DFT results

| Crystal | Space group | System | Method | Remark | Mean atomic volume [Å^3/atom] | experiment |
|---|---|---|---|---|---|---|
| wurtzite BeS | - | - | MACE-MPA-0 (machine-learned potential) | - | 15 | - |
| intermetallic BaMnCu2 | P4/mmm, #123 | - | PBE | - | 20 | - |
| CsCl-type BePd | - | - | MACE-MPA-0 (machine-learned potential) | - | 11 | volume 11.13 Å³/atom (diffraction) |
| Se | P3_121, #152 | - | SCAN | doubtful: it relaxed to a cell whose proportions differ from the given one's by over 8% | 28 | volume 27.10 Å³/atom (diffraction) |
| Sn4Pb2Se3Te3 | P2/m, #10 | at a pressure of 4 GPa | PET-OMat-S (machine-learned potential) | - | 29 | - |
| Cd4P6ICl | C2 | - | PBE | - | 24 | - |
| indium gallium aluminum sulfide (In2GaAlS6) | P-6m2, #187 | - | PBE | - | 21 | - |
| strontium titanium oxide (SrTiO3) | P4mm, #99 | - | PBEsol | - | 12 | SrTiO3 (Pm-3m): volume 11.85 Å³/atom (diffraction) |
| orthorhombic LaScO3 | Pnma, #62 | under uniaxial strain of -1.5% in the [001] direction | PET-OMat-S (machine-learned potential) | - | 13 | unstrained LaScO3 (Pnma): volume 13.31 Å³/atom (diffraction) |
| silver cobalt oxide (AgCo7O8) | R-3m, #166 | - | PBE | - | 10 | - |
| HfSiC2 | P3m1, #156 | - | r2SCAN | - | 13 | - |
| pyrite-type PdSb2 | - | - | PET-OMat-S (machine-learned potential) | - | 24 | volume 22.51 Å³/atom (diffraction) |
| TiSiC2 | P3m1, #156 | - | SevenNet-0 (machine-learned potential) | - | 12 | - |
| CoPdSbAs | Pmm2 | - | SevenNet-l3i5 (machine-learned potential) | - | 17 | - |
| ordered Hf0.25Ti0.75Si | Pm, #6 | (001) in-plane biaxial strain of +2% | PW91 | - | 16 | - |
| anatase TiO2 | I41/amd | -2% uniaxial strain along [001] | LDA | - | 11 | unstrained TiO2 (I41/amd): volume 11.35 Å³/atom (298 K, diffraction) |